Computed values

(010) M'-yttrium orthotantalate surface (No. 13), slab thickness = 16.3 Å
functional: PBEsol
valence band maximum below the vacuum level: 7.63 eV

tetragonal PbZnO2 (No. 99), 2D form, 3L
functional: r2SCAN
remark: doubtful
valence band maximum below the vacuum level: 4.26 eV

orthorhombic SnGeSeTe (No. 26), 2D form, layer number N = 1
functional: rev-vdW-DF2
remark: doubtful
valence band maximum below the vacuum level: 4.35 eV

(11-20) α-NaFeO2-type SrHfN2 surface, slab thickness = 6.6 Å
functional: LDA
valence band maximum below the vacuum level: 2.97 eV

(110) chalcopyrite CuTlSe2 surface, slab thickness = 4.1 Å
functional: PBEsol
valence band maximum below the vacuum level: 4.88 eV

SrF2 (strontium difluoride), (111)-oriented slab, slab thickness of about 10 Å
functional: PBEsol
valence band maximum below the vacuum level: 7.77 eV

monoclinic WMoS3Se (No. 6), 2D form, layer number N = 1
functional: LDA
remark: doubtful
valence band maximum below the vacuum level: 5.89 eV

monoclinic PbGeBr2I2 (No. 10), 2D form, layer number N = 1
functional: HSE03
valence band maximum below the vacuum level: 6.84 eV

HgZn2SeTe2 (P3m1), (11-20) surface, 8.6 Å film
functional: PBEsol
valence band maximum below the vacuum level: 5.23 eV

(010) monoclinic BeCd4Se2Te3 surface (No. 8), slab thickness = 6.5 Å
functional: PBEsol
valence band maximum below the vacuum level: 5.49 eV

rhombohedral BiSbSe2Te (No. 160), 2D form, 2L
functional: HSE06
remark: doubtful
valence band maximum below the vacuum level: 5.79 eV

(010) orthorhombic GeSnO4 surface (No. 65), slab thickness = 10.0 Å
functional: HSE06@PBE
valence band maximum below the vacuum level: 8.55 eV

(010) orthorhombic Zn2SSe surface (No. 26), slab thickness = 6.8 Å
functional: PBE
valence band maximum below the vacuum level: 5.67 eV

Ga2AlPAs2 (P3m1), (11-20) surface, 8.0 Å film
functional: PBE
valence band maximum below the vacuum level: 5.22 eV

Al8Te2Se3S3 (Cm), sheet, 1 layer
functional: LDA
remark: doubtful
valence band maximum below the vacuum level: 5.46 eV

tetragonal MgPb3O4 (No. 107), 2D form, 2L
functional: vdW-DF-C09
valence band maximum below the vacuum level: 4.31 eV

monoclinic BiPTa2O4S4 (No. 8), 2D form, 2L
functional: PBE
remark: doubtful
valence band maximum below the vacuum level: 5.86 eV

trigonal SnO2 (tin(IV) oxide) (No. 154), (0001) surface, slab thickness = 8.3 Å
functional: HSE06@PBE
valence band maximum below the vacuum level: 8.75 eV
experimental value: SnO2 (rutile, P42/mnm): ionisation energy 8.5 eV

Mg2Zn2S3Se (P3m1), (11-20) surface, 5.9 Å film
functional: PBE0@PBE
valence band maximum below the vacuum level: 7.10 eV

trigonal Ca2NH (dicalcium nitride hydride) (No. 164), (10-10) surface, slab thickness = 6.0 Å
functional: HSE06@PBE
valence band maximum below the vacuum level: 4.25 eV

rhombohedral Sc2Se2Te (No. 166), 2D form, 2L
functional: rVV10
valence band maximum below the vacuum level: 5.76 eV

ScSb3Se2Te4, 2D form
functional: PBE
remark: doubtful
valence band maximum below the vacuum level: 4.83 eV

(11-20) trigonal HgMg3S2Se2 surface (No. 156), slab thickness = 10.4 Å
functional: r²SCAN+D3(BJ)
valence band maximum below the vacuum level: 6.09 eV

(11-20) rhombohedral Sc3InN4 surface (No. 166), slab thickness = 6.5 Å
functional: LDA
valence band maximum below the vacuum level: 4.15 eV

(001) monoclinic La2CdSnO6 surface (No. 14), slab thickness = 12.0 Å
functional: PBEsol
valence band maximum below the vacuum level: 5.30 eV

(110) orthorhombic GeSiO4 surface (No. 20), slab thickness = 5.1 Å
functional: PBE
valence band maximum below the vacuum level: 8.41 eV

AsP, neutral antisite As on the P sublattice (site 3 of 3) in a sheet, 36-atom host supercell
functional: HSE06
valence band maximum below the vacuum level: 4.86 eV

(010) γ-tellurium(IV) oxide surface, slab thickness = 10.2 Å
functional: PBE
valence band maximum below the vacuum level: 5.82 eV

hexagonal gallium monosulfide, 2D form, 2L
functional: HSE06@PBE
valence band maximum below the vacuum level: 6.49 eV
experimental value: GaS (P63/mmc): ionisation energy 6.5 eV (ultraviolet photoemission in ultrahigh vacuum)

GaSb (gallium(III) antimonide), (110) surface, slab thickness = 10.8 Å
functional: rev-vdW-DF2
valence band maximum below the vacuum level: 4.63 eV
experimental value: ionisation energy 4.91 eV ((110) face)

(11-20) trigonal Ga2AlP2As surface (No. 156), slab thickness = 4.0 Å
functional: PBEsol+D3
valence band maximum below the vacuum level: 5.56 eV

Al2PSb (R3m), (11-20) surface, 8.2 Å film
functional: HSE06
valence band maximum below the vacuum level: 5.54 eV